Calculated properties

| crystal | symmetry | system | functional | remark | result | observed |
|---|---|---|---|---|---|---|
| zinc-blende BP | F-43m | +2.4% uniaxial strain along [001], other dimensions held | PBEsol | - | effective mass of electrons 0.31 m₀ | unstrained BP (zincblende, F-43m): electron mass = 0.67 m_e (300 K) |
| PtRh | #123 | - | PBEsol | - | ρ 17.37 g/cc; average nearest-neighbor distance 2.719 Å; mean bond length at the Pt site for 12-fold coordination 2.721 Å; mean bond length at the Rh site for 12-fold coordination 2.721 Å | - |
| SnGaCaH | #156 | - | PBEsol | - | unit-cell parameter a 4.330 Å; lattice parameter c 4.828 Å; ρ 4.862 g/cc; average nearest-neighbor distance 2.142 Å; mean bond length at the Sn site for 3-fold coordination 2.631 Å | a = 4.385, c = 4.968 Å (diffraction) |
| quartz (silica) | #152 | - | PBEsol | - | minimum optical phonon frequency ω_min at the Γ point (imaginary modes negative) 121.8 1/cm; lattice thermal conductivity (κ_xx + κ_yy + κ_zz)/3 at room temperature 5.023 W/m·K; in-plane (⊥ c) lattice thermal conductivity at room temperature 4.037 W/m·K; c-axis lattice thermal conductivity at room temperature 6.994 W/m·K; orientation-averaged phonon thermal conductivity at room temperature for isotopically pure material 5.033 W/m·K | thermal conductivity = 7.6 W/(m K) (low-quartz, 298 K, average over crystal directions), thermal conductivity = 6.2 W/(m K) (low quartz, single crystal, in the basal plane, 298 K), thermal conductivity = 10.4 W/(m K) (α-quartz, single crystal, along c, 300 K) |
| In2Ni3S2 | #166 | - | MACE-MPA-0 (machine-learned potential) | - | V/N 16.6 Å^3/atom | - |
| PbBiAu4 | #216 | - | rSCAN | doubtful: it includes the strain energy of another functional's geometry | ΔH_f -0.03 eV/atom | - |
| ordered Hg0.5Zn0.5S | #160 | - | PBEsol | - | calculated band-gap energy 0.35 eV | - |
| silicon carbide | #156 | - | PET-OMAD-S (machine-learned potential) | - | V/N 10.7 Å^3/atom | SiC (27-layer polytype, R3m): volume = 10.34 Å³/atom (diffraction) |
| B2 CuPd | - | - | r²SCAN | - | mean density of states in a window of roughly ±0.2 eV centred on E_F 0.575 states/eV per atom; average Fermi velocity 4.231 10⁵ m/s; Hill shear modulus 50.58 GPa; VRH-averaged elastic modulus E 138.2 GPa; C11 197.7 GPa; C12 160.6 GPa | - |
| MoTiTa | #156 | - | PBE | doubtful | average Fermi velocity 3.230 10⁵ m/s | - |
| SnSi7 | P-43m | - | PET-OMAD-S (machine-learned potential) | - | Hill shear modulus 41.33 GPa; VRH-averaged elastic modulus E 105.7 GPa; highest Γ-point phonon frequency of the simulation cell 476.2 1/cm; mixing energy relative to Sn and Si in the Fd-3m structure 69.53 meV/atom; Poisson's ratio ν_H in the Hill approximation 0.279; Vickers hardness (empirical model) 6.240 GPa | - |
| ZnLa | #221 | - | rSCAN | - | calculated band-gap energy 0.00 eV | band gap = 0 eV (B2, a metal, no gap) |
| AlBPSb | #156 | - | PBEsol | - | unit-cell parameter a 3.753 Å; lattice parameter c 6.343 Å; ρ 4.090 g/cc; average nearest-neighbor distance 2.155 Å; distance from phosphorus to the closest atom in its first coordination shell 1.987 Å; longest P–neighbour distance in the first coordination sphere 1.987 Å | - |
| HfZr2C | #194 | - | RPBE | - | mean density of states in a window of roughly ±0.2 eV centred on E_F 0.518 states/eV per atom | - |
| Al2InN3 | #164 | - | GW (G0W0 from PBE) | - | calculated direct band gap 4.114 eV | - |
| B1 magnesium sulfide | - | - | PET-OMAD-S (machine-learned potential) | without LO-TO splitting | ω_max(Γ) 250 1/cm | highest zone-centre phonon = 240 cm⁻¹ (infrared spectroscopy) |